Calculated properties

Cr6IrSi (Pm-3)
functional: r²SCAN
density: 8.52 g cm⁻³
energy above the lowest-energy combination of other phases: 160 meV per atom
cohesive energy (E_coh): 4.17 eV per atom
DOS(EF): 0.59 per eV per atom

AlPO4 (C2221)
functional: HSE06, on the structure from r2SCAN+rVV10
high-frequency dielectric constant (HSE06): 2.20
experimental value: AlPO4 (P3221): electronic permittivity 2.35 (along c, optical value quoted from Weber's handbook)